tungsten disulphide in P6<sub>3</sub>/mmc, no. 194, +3% [1-100] uniaxial strain
functional: PBE+D3(BJ)
remark: without LO-TO splitting
ω<sub>max</sub>(Γ): 433 cm-1
experimental value: unstrained WS2 (P63/mmc): highest zone-centre phonon = 438.3 cm⁻¹ (powder, 300 K, infrared reflectance)

LiCaGaAs<sub>2</sub> in P3m1, no. 156, ε<sub>biax</sub> = -2.4% in the (0001) plane
functional: DFT-PBE
remark: without LO-TO splitting
ω<sub>max</sub>(Γ): 392 cm-1

Li<sub>2</sub>PbSnTe<sub>4</sub> in I-4, no. 82
functional: PET-OMAD-S (machine-learned potential)
remark: without LO-TO splitting
ω<sub>max</sub>(Γ): 335 cm-1

AuGaSn<sub>2</sub>O<sub>6</sub> in R3, no. 146
functional: SevenNet-0 (machine-learned potential)
remark: without LO-TO splitting
ω<sub>max</sub>(Γ): 592 cm-1

CuPt-ordered In<sub>0.5</sub>Ga<sub>0.5</sub>Sb, ε<sub>biax</sub> = -1.5% in the (0001) plane
functional: DFT-PBE
remark: without LO-TO splitting
ω<sub>max</sub>(Γ): 199 cm-1

wurtzite gallium(III) nitride, +1.5% [11-20] uniaxial strain
functional: vdW-DF-cx
remark: without LO-TO splitting
ω<sub>max</sub>(Γ): 657 cm-1
experimental value: unstrained GaN (P63mc): highest zone-centre phonon = 692 cm⁻¹ (300 K, inelastic x-ray scattering)

LiCuO2 in C2/m
functional: PET-OMAD-S+D3(BJ) (machine-learned potential)
remark: without LO-TO splitting
ω<sub>max</sub>(Γ): 649 cm-1

zinc-blende manganese mononitride, ε<sub>biax</sub> = -2% in the (110) plane
functional: PET-OMat-S (machine-learned potential)
remark: without LO-TO splitting
ω<sub>max</sub>(Γ): 571 cm-1